Mo3O in P-31c by PBEsol => volume 13 Å³/atom
AuGaTe2 in C2/m by MACE-MPA-0 (machine-learned potential) => volume 25 Å³/atom
ZrTi3O8 in Pm, monoclinic by PBE => volume 18 Å³/atom
SnSiSe4 in C2, monoclinic, biaxial ε∥ = -4.5%, (010) plane by PET-MAD-S 1.6 (machine-learned potential) => volume 29 Å³/atom
Sc3InN4 in Cmmm, orthorhombic by PBEsol => volume 12 Å³/atom
RbNaHI in P4mm, tetragonal, +1% [001] uniaxial strain by SevenNet-0 (machine-learned potential) => volume 36 Å³/atom
Cd2SeTe in R3m, -2% biaxial strain in the (0001) plane by PET-OMAD-S (machine-learned potential) => volume 30 Å³/atom
theta-tantalum mononitride by r2SCAN => volume 11 Å³/atom; vs measured: volume = 10.78 Å³/atom (diffraction)
hcp elemental tin by r2SCAN => volume 27 Å³/atom; vs measured: Sn (I41/amd): volume = 27.06 Å³/atom (298 K, diffraction)
face-centered cubic palladium by r2SCAN+rVV10 => volume 15 Å³/atom; vs measured: volume = 14.71 Å³/atom (diffraction)
rutile ruthenium oxide, -0.5% [001] uniaxial strain by GFN1-xTB (tight binding) => volume 11 Å³/atom; vs measured: unstrained RuO2 (P42/mnm): volume = 10.46 Å³/atom (diffraction)
germanium (Ge) in Ia-3, cubic by GFN1-xTB (tight binding) => volume 23 Å³/atom; vs measured: Ge (Fd-3m): volume = 22.64 Å³/atom (298 K, diffraction)